We ran PET-MAD-S 1.6 (machine-learned potential) on GaBi (gallium bismuthide) (Pm-3m) and found that its formation energy is 0.27 eV/atom.
We ran MACE-MPA-0 (machine-learned potential) on Sn3PO4F3 (R3) (uniaxial [1-100] strain of -0.8%) and found that its volume is 18.6 Å³/atom. Measurements on unstrained Sn3PO4F3 (R3) find a volume of 17.34 Å³/atom (diffraction).
We ran SCAN on SiC (silicon carbide) (P3m1) and found that its density of states within about 0.2 eV of the Fermi level is 0.293 states/eV per atom.
When WZ aluminum arsenide is calculated with GGA-PBEsol, the lowest optical phonon at the zone centre (negative if imaginary) is 67.03 cm⁻¹, the mean electronic relative permittivity is 9.530 and the long-wavelength refractive index (mean over directions) is 3.087. In experiments on AlAs (phase not stated), the electronic permittivity is 8.16 (printed as refractive index squared). In experiments on AlAs (sphalerite, F-43m), the refractive index is 3.2 (at 540 nm).
We ran HSE06@PBE on ordered AlP0.25As0.75 (Pmm2) ((001)-plane biaxial strain: +2%) and found that its calculated band gap is 1.88 eV.
We ran GGA-PBE on Cr4Zr4Si7 (I4/mmm) and found that its lattice constant a is 13.34 Å and its lattice constant c is 5.065 Å.
When ordered Cd0.25Hg0.75Se (P-43m) (ε_biax = -1.5% in the (001) plane, all other strains zero) is calculated with PET-MAD-S 1.6 (machine-learned potential) (remark: without LO-TO splitting), the highest zone-center phonon is 184 cm-1.
We ran GGA-PBE on GeScGaSe4 (I-4m2) (cell parameters taken from GeScSbSe4) and found that its density of states within about 0.2 eV of the Fermi level is 0.362 states/eV per atom.
We ran GGA-PBEsol on Al8C3Sn3 (C2/m) and found that its mean distance from the Sn site to its first shell of neighbours is 2.755 Å.
When V5MoN6 (P-6m2) is calculated with GGA-PBEsol, the density of states within about 0.4 eV of the Fermi level is 0.254 states/eV per atom.
We ran GGA-PBEsol on ordered Ge0.125Si0.875 (Amm2) ((100)-plane biaxial strain: +1%) and found that its volume is 20.8 Å³/atom.
We ran PET-OMat-S (machine-learned potential) on Fe2Co3Ni3 (P-4m2) ((001)-plane biaxial strain: -1%) and found that its energy relative to the unstrained cell is 1.318 meV/atom and its mean in-plane stress, positive in tension is -1.958 GPa.
When RbTlMg2F6 (P4/mmm) is calculated with GGA-PBEsol (remark: doubtful), the electron effective mass is 0.67 m_e.
When LiBiO3 (lithium bismuthate) (R-3c) (cell parameters taken from LiNbO3) is calculated with PBE0@PBE, the calculated band gap is 2.98 eV. Experiment gives unstrained LiBiO3 (Pccn) an optical gap of 1.8 eV (diffuse reflectance).
When YAgV2O6 (Pmn21) is calculated with PBE+U, the formation energy is -2.48 eV/atom.
When Zr3SnO8 (C2/m) is calculated with rigid-ion Morse (force field), the volume is 12.6 Å³/atom.
We ran GFN1-xTB (tight binding) on ordered Si2.25Ge0.75N4 (P1) (ε_biax = -1.5% in the (100) plane, all other strains zero) and found that its calculated band gap is 4.43 eV.
When Rb2ZnPtCl6 (P-3m1) is calculated with SevenNet-l3i5 (machine-learned potential), the elastic constant C44 is 1.28 GPa and the Poisson's ratio (Hill average) is 0.374.
When ordered GaP0.5As0.5 (P3m1) ((0001)-plane biaxial strain: +2.4%) is calculated with GFN1-xTB (tight binding), the lowest optical phonon at the zone centre (negative if imaginary) is 59.94 cm⁻¹.
When ordered Hf0.5Zr0.5Cl4 (P2) is calculated with GGA-PBE (remark: doubtful: it includes the strain energy of another functional's geometry), the formation energy is -1.86 eV/atom.
We ran HSE06@PBE on ordered W0.25Mo0.75Se2 (Pmm2) and found that its calculated band gap is 1.33 eV.
We ran B3LYP on SrTiO3 (strontium titanate) (Amm2) (uniaxial [001] strain of +3%) and found that its calculated smallest direct gap is 4.694 eV. As measured, unstrained SrTiO3 (cubic perovskite, Pm-3m) has a smallest direct gap of 3.75 eV (Γ-Γ).
When ordered Ir2Ge0.5Si0.5 (P-6m2) is calculated with MACE-MPA-0 (machine-learned potential) (remark: without LO-TO splitting), the highest zone-center phonon is 281 cm-1.
When PtHgO2 (P21/c) is calculated with SevenNet-0 (machine-learned potential) (remark: doubtful: it relaxed to a cell whose proportions differ from the given one's by over 8%), the formation energy is -0.37 eV/atom.